orthorhombic MgB₂C₂ (No. 58) was studied in GLLB-SC, where its theoretical minimum vertical band gap equals 2.911 eV.
rhombohedral perovskite LaGaO₃ (+1.2% biaxial strain in the (0001) plane) was studied in r²SCAN, where its theoretical minimum vertical band gap equals 4.287 eV. In experiments on unstrained LaGaO3 (Pnma), the band gap is 4.4 eV.